SrZnO2 (Pnma) | r²SCANh | ΔEf: -2.33 eV atom⁻¹
Na6OTe2 (Fm-3m) | r²SCAN+rVV10 | ΔEf: -1.14 eV atom⁻¹
BP4S3Br3 (P2_1/m) | r²SCAN+D4 | shear elastic modulus: 8 GPa | Young's modulus: 19 GPa
N-phase NbNaO3 | r²SCAN | mean atomic volume: 12.0 Å³ per atom; vs experiment: volume = 11.93 Å³/atom (84 K, diffraction)
La2BaO4 (Fd-3m) | HSE06 | total magnetic moment per atom: 0.00 μB/atom
Nb4AlC2 (P63/mmc), (0001) surface | PBEsol | work function: 4.66 eV
MoO2 (Pnma) | r²SCAN+U | shear elastic modulus: 78 GPa | Young's modulus: 205 GPa
Ta (Im-3m), (310) face | r²SCAN | γ_surf: 2.75 J/m^2; vs experiment: Ta (Im-3m): mean surface energy = 2.5 J/m² (at the melting point)
Ba2TeCl2 (Pnma) | HSE06 | computed direct gap Eg^dir: 2.45 eV
Cu2ZnGeTeS3 (Cm) | r²SCAN+rVV10 | total magnetic moment per atom: 0.00 μB/atom
Be2MgN2 (P-3m1) | r²SCAN | bulk elastic modulus: 198 GPa
AlCrNb (Amm2) | r²SCAN | maximum local moment m_max: 2.66 μB | magnetic polarization J: 0.00 T | magnitude of the spin polarization at the Fermi level: 0.00 %
Ni2ScSi2 (I4/mmm) | r²SCAN | computed energy band gap: 0.00 eV
Cr2DySi2C (P4/mmm) | PBEsol | shear elastic modulus: 120 GPa | Young's modulus: 293 GPa
NbCaO3 (Pnma), (012) face | PBEsol | γ_surf: 1.46 J/m^2
Mg2TeO5 (C2/c), (11-2) face | r²SCAN | γ_surf: 1.20 J/m^2
CrMgF6 (R-3), transition: Curie | HSE06 fit to orders, Monte Carlo | HSE06 Curie temperature by total-energy mapping: 2 K
Ru4Cu3O12 (Im-3) | r²SCAN | ΔEf: -1.02 eV atom⁻¹
AlCdSbTe (R3m), (11-20) face | r²SCAN | γ_surf: 0.14 J/m^2
CsMgI3 (P63/mmc) | r²SCAN+rVV10 | mean atomic volume: 40.1 Å³ per atom
InKO2 (R-3m) | r²SCAN | mean atomic volume: 14.5 Å³ per atom
Sr3SiO5 (I4/mcm) | HSE06 | computed direct gap Eg^dir: 5.59 eV
Tc2MoV8 (C2/m), (111) face | r²SCAN | γ_surf: 3.16 J/m^2
Y4NiMn3O12 (P-1) | HSE06 | computed energy band gap: 1.44 eV